DFT results

Experimentally, unstrained HgTe (F-43m) has a volume of 33.85 Å³/atom (diffraction). At the DFT (LDA) level, cubic HgTe [F-43m] (+1.6% uniaxial strain along [110]) shows an average volume per atom of 33 Å^3/atom. At the DFT (PBEsol) level, Pt$_{5}$Al$_{3}$ [Pbam] (+1.2% biaxial strain in the (001) plane) shows an average volume per atom of 15 Å^3/atom. According to DFT (PBEsol), CoRu$_{3}$GeSi$_{3}$ [Pm] has an average volume per atom of 13 Å^3/atom. At the SevenNet-0 (machine-learned potential) level, CdSnO$_{3}$ [C2/m] shows an average volume per atom of 15 Å^3/atom. At the DFT (PBEsol) level, Fe$_{2}$CoPt$_{2}$ [I4mm] shows an average volume per atom of 13 Å^3/atom. According to PBE+D3(BJ), ordered GaAs$_{0.25}$Sb$_{0.75}$ [P-43m] has an average volume per atom of 27 Å^3/atom. When HfFe6Ge6 (P6/mmm) is measured, the volume is 13.48 Å³/atom (diffraction). According to MACE-MPA-0 (machine-learned potential), HfFe$_{6}$Ge$_{6}$ [P6/mmm] has an average volume per atom of 14 Å^3/atom. According to DFT (PBE), SnIn$_{2}$GeO$_{6}$ [P-6m2] (at 16 GPa) has an average volume per atom of 12 Å^3/atom.